We ran r²SCAN on Y2Cu2Sn in Cmmm and found that its spin polarisation of the current, negative for the minority spin is 0.00 %, its lowest plasma frequency of any direction is 3.16 eV, its highest plasma frequency of any direction is 5.66 eV, its resistivity times mean free path is 14.2 10⁻¹⁶ Ω m², its resistivity times mean free path, along the best axis is 9.0 10⁻¹⁶ Ω m² and its resistivity times mean free path, along the worst axis is 21.5 10⁻¹⁶ Ω m².
When CdLaPO in P4/nmm is calculated with HSE, the net moment is 0.0 μB per atom.
When a (110)-oriented Sn₂Ba₄O surface in P2₁/m is calculated with RPBE, the adsorption energy of N by RPBE is 0.01 eV.
We ran r²SCAN on a (102)-oriented In₃Co₆Fe surface in P2₁/m and found that its surface energy is 1.3 J/m².
When a (10-11)-oriented YRbO₂ surface in R-3m is calculated with r2SCAN+rVV10, the surface energy is 1.0 J/m².
We ran r²SCAN on zinc blende NaCl and found that its net moment is 0.0 μB per atom.
We ran r2SCAN+rVV10 on HgBaNa₂Sb₂ in Pmc2₁ and found that its volume is 31 Å³ per atom.
We ran r²SCAN on Ni12Pt2Si7 in P-6 and found that its density is 9.06 g/cm³, its energy above competing phases is 57 meV/atom, its cohesive energy is 5.26 eV/atom and its states at Fermi level is 0.38 per eV per atom.
We ran r²SCAN on Bi₂La₄O₉ in P1 and found that its density is 6.22 g/cm³, its energy above competing phases is 96 meV/atom and its cohesive energy is 5.88 eV/atom.
When Bi3Cu4ScW8O32 in P-1 is calculated with HSE, the energy of formation is -1.9 eV per atom.
Experiment gives Lu2O3 (I213) a volume of 13.94 Å³/atom (diffraction). When monoclinic Lu₂O₃ is calculated with r²SCAN, the volume is 13 Å³ per atom.
When a (100)-oriented In₂CdS₄ surface in Fd-3m is calculated with r2SCAN+rVV10, the surface energy is 0.7 J/m².
When MgCd3Zn8Te12 in P1 is calculated with HSEsol, the energy of formation is -0.6 eV per atom.
We ran r²SCAN on a neutral Zr vacancy in CuZr₂Ge₂ in C2/m and found that its change of the net moment by a vacancy is 0.00 μB.
When ErTl₂Cl₅ in Pnma is calculated with r2SCAN+rVV10 (remark: 4f levels left out), the calculated band gap is 3.9 eV.
When GeSiO₄ in I-4 is calculated with r²SCAN, the shear modulus is 25 GPa and the Young's modulus is 58 GPa.